We ran GGA-PBE on cubic Ba2BiTaO6 (space group Fm-3m) and found that its bulk modulus is 127 GPa.
We ran EAM (force field) on W2Co3Ag (space group #166) and found that its bulk modulus is 223 GPa.
When Sr2HfTiO6 (space group Amm2) is calculated with MACE-MPA-0 (machine-learned potential), the bulk modulus is 134 GPa.
When B2SbAs (space group #115) is calculated with LDA, the bulk modulus is 118 GPa.
When CuO (space group #131) is calculated with SevenNet-l3i5 (machine-learned potential), the bulk modulus is 140 GPa.
When gamma-Fe is calculated with SevenNet-l3i5 (machine-learned potential) (remark: not the ground state), the bulk modulus is 123 GPa. In experiments on it, the bulk modulus is 127 GPa (fcc, zero-pressure value from linear pressure fit, synchrotron X-ray diffraction).
We ran SevenNet-l3i5 (machine-learned potential) on Sr2PtSeO6 (space group #12) and found that its bulk modulus is 58 GPa.
When sphalerite-type CdTe is calculated with r²SCAN, the bulk modulus is 41 GPa. As measured, it has a bulk modulus of 42 GPa (zincblende, powder, high-pressure XRD).
We ran GGA-PBEsol on face-centered cubic Sc and found that its bulk modulus is 54 GPa. Experiment gives Sc (hexagonal, P63/mmc) a bulk modulus of 56.6 GPa.
We ran PBE+D3(BJ) on Al (space group #225) and found that its bulk modulus is 88 GPa. As measured, it has a bulk modulus of 72 GPa (298 K).
We ran r²SCAN+D3(BJ) on Ba2AlTaO6 (space group #225) (starting from the Fm-3m structure) and found that its bulk modulus is 182 GPa.
We ran GGA-PBE on GaN (space group P63/mmc) and found that its bulk modulus is 137 GPa. In the lab, GaN (wurtzite, P63mc) shows a bulk modulus of 195 GPa.
We ran SevenNet-l3i5 (machine-learned potential) on FePtNi2 (space group Pmmm) and found that its bulk modulus is 196 GPa.
We ran r²SCAN on MgCu2-type Ni2Y and found that its bulk modulus is 128 GPa.
We ran r²SCAN+rVV10 on ordered GaSe0.5S0.5 (space group #164) and found that its bulk modulus is 34 GPa.
We ran GGA-PBEsol on Al2NAs (space group #115) and found that its bulk modulus is 114 GPa.